C3H7N2NaO5 [P212121]; r2SCAN+rVV10; cell volume per atom: 8.8 Å³ per atom; vs expt.: volume 9.22 Å³/atom (100 K, diffraction)
La2Pd4Al3Si [P-4m2]; r2SCAN meta-GGA; Bader partial charge averaged over La sites: 1.57 e; Bader partial charge averaged over Pd sites: -1.86 e; Bader partial charge averaged over Al sites: 1.44 e; Bader partial charge averaged over Si sites: -0.04 e